| Crystal | Space group | Case | Functional | Remark | Magnetic moment per atom [μB/atom] | experiment |
|---|---|---|---|---|---|---|
| NiPtCoFe<sub>3</sub> | P4mm, No. 99 | - | revPBE | - | 1.80 | - |
| GaFeO3 | R32 | - | optB88-vdW | not the ground state | 1.00 | GaFeO3 (orthorhombic Pc2_1n, Pna21): saturation moment per atom = 0.09 μB (ceramic, 5 K, vibrating sample magnetometry) |
| RuHfCa<sub>2</sub>O<sub>6</sub> | P4/mmm, No. 123 | - | DFT-PBE | doubtful | 0.20 | - |
| La4Ni3Sn8 | Pmm2 | - | DFT-PBE | - | 0.00 | - |
| Ta3VS10 | P4mm | at 1 GPa | vdW-DF-cx | - | 0.05 | - |
| ReWS<sub>4</sub> | P-6m2, No. 187 | - | r2SCAN+rVV10 | - | 0.15 | - |
| spinel Cr<sub>2</sub>FeO<sub>4</sub> | - | (001) in-plane biaxial strain of +2% | DFT-PBE | - | 0.29 | unstrained Cr2FeO4 (spinel, Fd-3m): saturation moment per atom = 0.12 μB |
| Ca2Ni7P4 | Pmn21 | - | DFT-PBE | - | 0.00 | - |